Computed values

1. rock-salt aluminum nitride: SCAN (remark: without LO-TO splitting) highest phonon wavenumber at q = 0 (without LO–TO splitting) 471 cm⁻¹ [measured: AlN (F-43m): highest zone-centre phonon = 646 cm⁻¹ (film, infrared spectroscopic ellipsometry)]
2. MnNiSe2 (P-3m1), at the lattice parameters of FeNiSe2: PBEsol net spin moment 0.7 μB/atom
3. rock-salt scandium nitride, biaxial ε∥ = +4.5%, (001) plane: LDA atomic volume 12 Å^3/atom [measured: unstrained ScN (Fm-3m): volume = 11.46 Å³/atom (diffraction)]
4. TaMoC2 (C2/m), on the lattice of TaNbC2: PBE nearest-neighbor distance averaged over all atoms 2.171 angstrom, average nearest-neighbor distance at the 6-coordinate Mo site 2.240 angstrom
5. ordered Sn0.5Si1.5GeC (P3m1): optB88-vdW DOS within ~0.2 eV of EF 0.077 states/eV per atom
6. ordered Sc0.5In0.5N (P3m1): PET-OMAD-S+D3(BJ) (machine-learned potential) (remark: without LO-TO splitting) highest phonon wavenumber at q = 0 (without LO–TO splitting) 581 cm⁻¹
7. Co4GaGe3 (R3): optB88-vdW net spin moment 0.1 μB/atom
8. YInN2 (C2/m): SevenNet-0 (machine-learned potential) G_VRH 72.12 GPa, Young's modulus (Voigt–Reuss–Hill average) 186.4 GPa, polycrystalline Poisson's ratio ν (Hill average) 0.292, polycrystalline longitudinal sound velocity 5.978 km/s, transverse wave speed cT in a polycrystalline solid 3.239 km/s, Debye temperature from elastic constants 446.5 K
9. ordered Hf0.5Zr0.5SiO4 (I-4m2), biaxial ε∥ = -3%, (001) plane: MACE-MPA-0 (machine-learned potential) strain energy per atom 25.07 meV atom⁻¹, mean in-plane stress (negative in compression) -12.78 GPa
10. ordered Hf0.5Zr0.5NiSi2 (Pm), biaxial ε∥ = +1.5%, (001) plane: PET-OMat-S (machine-learned potential) strain energy per atom 4.169 meV atom⁻¹, mean in-plane stress (negative in compression) 3.076 GPa
11. ordered Hf0.5Ti0.5N (P4/mmm): RPBE ΔHf -1.7 eV per atom
12. indium nitride, biaxial ε∥ = -1.5%, (11-20) plane: MACE-MPA-0 (machine-learned potential) strain energy per atom 4.278 meV atom⁻¹, mean in-plane stress (negative in compression) -2.812 GPa
13. copper(I) chloride (I41/amd), ε_[100] = +1.6%, uniaxial: PBEsol strain energy per atom 0.153 meV atom⁻¹, uniaxial stress σ (positive in tension) 0.272 GPa
14. alpha-cristobalite GeO2 (P41212), +2.4% biaxial strain in the (001) plane: HSE06@PBE calculated electronic band gap 5.3 eV [measured: unstrained GeO2 (rutile, P42/mnm): band gap = 4.6 eV (single crystal, spectroscopic ellipsometry)]
15. Cd2HgZn2S5 (Cm): Stillinger-Weber (force field) frequency of the lowest Γ-point optical mode (negative values denote imaginary frequencies) 70.62 cm⁻¹
16. VSnS2Se2, 2D sheet: PW91 net spin moment 0.2 μB/atom
17. NiAuIn2 (P2/m), biaxial ε∥ = +0.75%, (100) plane: PBEsol length of lattice vector a 5.524 angstrom, b lattice parameter 4.512 angstrom, lattice parameter c 9.372 angstrom, density 10.35 g/cc, nearest-neighbor distance averaged over all atoms 2.665 angstrom, shortest In nearest-neighbour distance 2.632 angstrom
18. ordered Cs0.5K0.5Au (P4/mmm), at the lattice parameters of CsRbAu2: PBE nearest-neighbor distance averaged over all atoms 3.642 angstrom, average nearest-neighbor distance at the 8-coordinate K site 3.566 angstrom
19. BeGa2O4 (P21/m), biaxial ε∥ = +3.6%, (001) plane: HSE06@PBE calculated electronic band gap 4.1 eV
20. W3AlC2 (P63/mmc), +2.25% equibiaxial strain in (0001), other strain components zero: LDA (remark: doubtful) strain energy per atom 21.41 meV atom⁻¹
21. Li6CTe (P-6m2): r2SCAN (remark: doubtful) lattice parameter c 7.735 angstrom, average nearest-neighbor distance at the 11-coordinate Te site 2.852 angstrom
22. TaMnGe4 (C2/m): r2SCAN DOS within ~0.2 eV of EF 0.366 states/eV per atom, spin polarisation in the vicinity of the Fermi level 8.85 %, maximum site-projected spin moment 2.729 μ_B
23. InGaAl2O6 (Cm): r2SCAN ΔHf -2.6 eV per atom
24. β-indium monoselenide: r²SCAN+rVV10 conduction-band effective mass 0.11 m₀ [measured: InSe (phase not stated): electron mass = 0.143 m_e]